{"formula": "VScO4", "sg": "P2/c", "xc": "HSE06 hybrid DFT", "computed widest DOS gap near the Fermi level EF [eV]": 3.520, "computed HOMO-LUMO energy gap ΔEHL [eV]": 3.520, "experiment": "VScO4 (I41/amd): optical gap 3.49 eV (77 K, lowest band of the luminescence excitation spectrum)"}
{"formula": "cotunnite-type CaF2", "case": "barium dopant on a calcium site, Ba doping level: 25%", "xc": "GW (G0W0 from r²SCAN)", "computed widest DOS gap near the Fermi level EF [eV]": 10.53, "computed HOMO-LUMO energy gap ΔEHL [eV]": 10.53, "experiment": "undoped CaF2 (Fm-3m): band gap 12.0 eV"}
{"formula": "Zn2CdRb2S4", "sg": "C2/m", "case": "neutral zinc monovacancy, cell size N_atoms = 36", "xc": "HSE06 hybrid DFT", "remark": "doubtful: the moment doesn't fit the electron count, so bands are partly filled on this k-mesh", "computed widest DOS gap near the Fermi level EF [eV]": 2.746, "computed HOMO-LUMO energy gap ΔEHL [eV]": 0.000, "net spin magnetic moment per cell [μ_B]": 1, "maximum atom-resolved spin moment [μ_B]": 0.392}
{"formula": "Cd3SSe2", "sg": "P63mc", "xc": "HSE06 hybrid DFT", "computed widest DOS gap near the Fermi level EF [eV]": 1.655, "computed HOMO-LUMO energy gap ΔEHL [eV]": 1.655}
{"formula": "Zn2Hg4CdTe7", "sg": "Imm2", "xc": "HSE12s", "computed widest DOS gap near the Fermi level EF [eV]": 0.669, "computed HOMO-LUMO energy gap ΔEHL [eV]": 0.669}
{"formula": "Al5GaSb6", "sg": "R3", "xc": "HSE06 hybrid DFT", "computed widest DOS gap near the Fermi level EF [eV]": 1.373, "computed HOMO-LUMO energy gap ΔEHL [eV]": 1.373}
{"formula": "HfBa2Se4", "sg": "P21/m", "xc": "HSE06 hybrid DFT", "computed widest DOS gap near the Fermi level EF [eV]": 2.961, "computed HOMO-LUMO energy gap ΔEHL [eV]": 2.961}
{"formula": "In3AlSb4", "sg": "C2", "xc": "r2SCAN meta-GGA", "computed widest DOS gap near the Fermi level EF [eV]": 0.442, "computed HOMO-LUMO energy gap ΔEHL [eV]": 0.442}
{"formula": "Ba2InSbSe5", "sg": "P21", "xc": "optB86b-vdW", "computed widest DOS gap near the Fermi level EF [eV]": 0.738, "computed HOMO-LUMO energy gap ΔEHL [eV]": 0.738, "experiment": "Ba2InSbSe5 (orthorhombic): band gap 1.92 eV"}
{"formula": "Sr2CaWO6", "sg": "P21/c", "case": "Ba substituting for Sr, 1 in 8", "xc": "HSE06 hybrid DFT", "computed widest DOS gap near the Fermi level EF [eV]": 4.668, "computed HOMO-LUMO energy gap ΔEHL [eV]": 4.668, "experiment": "undoped Sr2CaWO6 (double perovskite, P21/c): band gap 3.51 eV (powder, optical gap quoted from earlier work)"}
{"formula": "GeBi2Te4", "sg": "R-3m", "case": "platinum dopant on a germanium site, sublattice concentration 1/4", "xc": "BEEF-vdW", "computed widest DOS gap near the Fermi level EF [eV]": 0.293, "computed HOMO-LUMO energy gap ΔEHL [eV]": 0.000, "experiment": "undoped GeBi2Te4 (trigonal, R-3m): band gap 0.19 eV"}
{"formula": "post-perovskite MgGeO3", "case": "vanadium dopant on a germanium site, sublattice concentration 1/6", "xc": "DD-RSH-CAM", "computed widest DOS gap near the Fermi level EF [eV]": 5.679, "computed HOMO-LUMO energy gap ΔEHL [eV]": 5.679, "net spin magnetic moment per cell [μ_B]": 1, "maximum atom-resolved spin moment [μ_B]": 0.891, "experiment": "undoped MgGeO3 (Pbca): optical gap 5.68 eV (polycrystal, 295 K, diffuse reflectance)"}
{"formula": "CoNa4O4", "sg": "P-1", "xc": "HSE06 hybrid DFT", "remark": "not the ground state", "computed widest DOS gap near the Fermi level EF [eV]": 3.190, "computed HOMO-LUMO energy gap ΔEHL [eV]": 3.190, "maximum atom-resolved spin moment [μ_B]": 3.191}
{"formula": "ZnSrB2O5", "sg": "C2", "case": "neutral native zinc interstitial, cell size N_atoms = 27", "xc": "DD-RSH-CAM", "computed widest DOS gap near the Fermi level EF [eV]": 5.401, "computed HOMO-LUMO energy gap ΔEHL [eV]": 5.401}
{"formula": "Hf3ZrS6Se2", "sg": "Pm", "xc": "MGGAC", "computed widest DOS gap near the Fermi level EF [eV]": 1.339, "computed HOMO-LUMO energy gap ΔEHL [eV]": 1.339}
{"formula": "Al2Ga4AsSb5", "sg": "P1", "xc": "HSE06 hybrid DFT", "computed widest DOS gap near the Fermi level EF [eV]": 1.111, "computed HOMO-LUMO energy gap ΔEHL [eV]": 1.111}